First-principles data

Zr-Ti-Pt compound Zr2TiPt in P4/mmm; EAM (force field); cell volume per atom: 20 A^3/atom
ordered PbGe0.25Sn0.75 in Amm2, biaxial ε∥ = -2.4%, (010) plane; PBEsol; cell volume per atom: 35 A^3/atom
BN in Fmm2; LDA; cell volume per atom: 9 A^3/atom; vs measured: BN (F-43m): volume 5.91 Å³/atom (diffraction)
Mo-Rh compound MoRh in Cmmm; TM; cell volume per atom: 14 A^3/atom
tantalum niobium germanide TaNbGe in Fmmm, +2% axial strain in the [001] direction; HSE06; cell volume per atom: 17 A^3/atom
Ba-Eu-Li compound BaEu4Li in P4/mmm; SevenNet-l3i5 (machine-learned potential); cell volume per atom: 45 A^3/atom
barium lead sulfide BaPb3S4 in Cmmm, -0.8% axial strain in the [010] direction; r2SCAN; cell volume per atom: 28 A^3/atom
tetragonal CsSrCl3; PBEsol; cell volume per atom: 34 A^3/atom
paramontroseite VO2 in Pnma, +1% biaxial strain in the (001) plane; HISS; cell volume per atom: 11 A^3/atom; vs measured: unstrained VO2 (Pnma): volume 11.21 Å³/atom (diffraction)
Cu2CdSiS2Te2 in Fmm2, at 2 GPa; SG4; cell volume per atom: 22 A^3/atom
barium copper oxide Ba2CuO3 in Immm, +0.5% axial strain in the [001] direction; r2SCAN+rVV10; cell volume per atom: 17 A^3/atom
W2TiSiC4 in P3m1, biaxial ε∥ = +2%, (0001) plane; BEEF-vdW; cell volume per atom: 13 A^3/atom
Mg3SSe2 in Immm, biaxial ε∥ = -1%, (001) plane; LDA; cell volume per atom: 19 A^3/atom
SiGe4C in P3m1, at 3 GPa; r2SCAN; cell volume per atom: 18 A^3/atom
HfSn2S6 in R-3, at 1 GPa; PET-OMAD-S+D3(BJ) (machine-learned potential); cell volume per atom: 21 A^3/atom
K-Na-Ba-Sn compound KNaBaSn in F-43m; r2SCAN+D3(BJ); cell volume per atom: 35 A^3/atom
potassium thorium bromide K2ThBr6 in P-31m, -2% axial strain in the [11-20] direction; HSE06+D3(BJ); cell volume per atom: 37 A^3/atom
beryllium cadmium oxide BeCd3O4 in I-42m; r2SCAN+D3(BJ); cell volume per atom: 13 A^3/atom
Zr2N2S in P-3m1; MACE-MPA-0+D3(BJ) (machine-learned potential); cell volume per atom: 14 A^3/atom; vs measured: volume 14.43 Å³/atom (diffraction)
LiTiNO in Pmmn; r2SCAN; cell volume per atom: 9 A^3/atom
cadmium rhodium fluoride CdRhF6 in R-3; SevenNet-l3i5 (machine-learned potential); cell volume per atom: 15 A^3/atom
magnesium yttrium tin nitride Mg2YSnN in P4/mmm; PET-OMat-S (machine-learned potential); cell volume per atom: 19 A^3/atom
cobalt germanide CoGe2 in Cmce, biaxial ε∥ = -1.5%, (001) plane; r2SCAN; cell volume per atom: 14 A^3/atom
ordered Mg0.8Zn0.2S in R-3m; AM05; cell volume per atom: 17 A^3/atom
hafnium cobalt platinum germanide Hf2CoPtGe2 in P3m1; LDA; cell volume per atom: 16 A^3/atom
Ga7AlN8 in P3m1; PET-OMat-S (machine-learned potential); cell volume per atom: 12 A^3/atom
Na3SeH in Pm-3m; PBEsol; cell volume per atom: 18 A^3/atom
Ta-Nb-Cu-Al compound TaNbCu3Al3 in P4mm, biaxial ε∥ = -3%, (001) plane; mBEEF; cell volume per atom: 14 A^3/atom
ZnHfN2 in P3m1; B1WC; cell volume per atom: 12 A^3/atom
ordered Mg0.25Cd0.75Se in P3m1; PET-OMat-S (machine-learned potential); cell volume per atom: 29 A^3/atom
MgPb4Se3S2 in Immm; r2SCAN; cell volume per atom: 27 A^3/atom
Lu-Ir compound LuIr in P63/mmc, +2.4% axial strain in the [0001] direction; HSE06; cell volume per atom: 21 A^3/atom; vs measured: unstrained LuIr (Pm-3m): volume 18.50 Å³/atom (diffraction)